First-principles data

1. Mg2WB6 [#191]: PBE mean atomic volume 9.3 Å3/atom
2. Mo2Co [#225], 1.5 GPa: LDA mean atomic volume 14.8 Å3/atom
3. titanium orthosilicate [#13], 16 GPa: MS2 mean atomic volume 9.3 Å3/atom
4. MnNi6Al [#123]: PBE mean atomic volume 11.3 Å3/atom
5. cubic perovskite BTO, Pm-3m starting model: PBEsol mean atomic volume 12.5 Å3/atom; vs experimental value: volume = 12.86 Å³/atom (diffraction)
6. Ga3N2As [Imm2]: SevenNet-0 (machine-learned potential) mean atomic volume 15.3 Å3/atom
7. B6AsSb5 [#156]: LDA mean atomic volume 16.9 Å3/atom
8. Pt3PdSiGe3 [#6]: PBEsol mean atomic volume 15.8 Å3/atom